First-principles data

formula & space group & case & functional & remark & result & lab value \\
\hline
beta-Mg$_{2}$Si & - & (111) face, 18.3 Å slab & RPBE & - & calculated minimum direct energy gap 1.183 eV & bulk Mg2Si (antifluorite, Fm-3m): smallest direct gap 2.27 eV (E0 transition at k = 0, tentative assignment, electroreflectance) \\
CoNi$_{3}$Ag$_{4}$Cu$_{8}$ & P3m1, trigonal & - & LDA & - & total magnetic moment per atom 0.2 μB/atom & - \\
HfZr$_{2}$N$_{3}$ & P$\bar{3}$m1, trigonal & neutral native N interstitial, 24-atom supercell, referenced to the pure elements & PET-OMAD-S (machine-learned potential) & - & formation enthalpy 3.3 eV & - \\
CdBiS2Br & C2/m & - & r2SCAN & - & cell parameter a 13.07 angstrom; b 4.032 angstrom; c-axis length 9.654 angstrom; theoretical density 6.077 g cm⁻³; ⟨d$_{NN}$⟩ 2.651 angstrom; cell angle beta (conventional cell) 91.54 ° & a = 12.977 Å (293.15 K, X-ray diffraction, on the paper's own axes) \\
In$_{4}$GaSb$_{5}$ & Imm2, orthorhombic & (100) face, 4.6 Å slab & WC & - & CBM depth below vacuum 3.6 eV & - \\
LiNbO3-type MgSiO$_{3}$ & - & neutral vacancy on the Si sublattice, 40-atom supercell & r2SCAN+D3(BJ)-ATM & - & calculated widest gap in the density of states around E$_{F}$ 5.904 eV; calculated occupied-unoccupied gap 0.000 eV & undoped MgSiO3 (enstatite, Pbca): band gap 8.8 eV (300 K, normal-incidence specular reflectance) \\
Ga5Al3Se6S2 & P3m1 & neutral Al vacancy (site 1 of 3), 48-atom cell & PBE+D3(BJ) & doubtful: the moment doesn't fit the electron count, so bands are partly filled on this k-mesh & net spin magnetization integrated over the cell 0.709 μB; maximum site-projected spin moment 0.098 μB & - \\
GeSi$_{2}$C$_{2}$Sn & I$\bar{4}$m2, tetragonal & P at the Sn position, on 1 of 5 sublattice sites & revTPSS & - & density of electronic states g(E) within roughly 0.4 eV on either side of the Fermi level 0.122 states/eV per atom & - \\
BaZnF4 & Cmc21 & - & RPBE & doubtful: it includes the strain energy of another functional's geometry & heat of formation -3.1 eV per atom & - \\
RbSrCO$_{3}$F & P$\bar{6}$m2, hexagonal & (11$\bar{2}$0) face, 7.9 Å slab & PBEsol & - & ionization potential 5.3 eV & - \\
CoAg & P-6m2 & (11-20) surface, 9.3 Å film & PBEsol & - & surface energy per unit area 1.2 J/m^2 & - \\
TaWMo & Fmm2, orthorhombic & - & PBE & - & density of electronic states g(E) within roughly 0.2 eV on either side of the Fermi level 0.475 states/eV per atom; avg. Fermi velocity v$_{F}$ 7.709 10⁵ m/s & - \\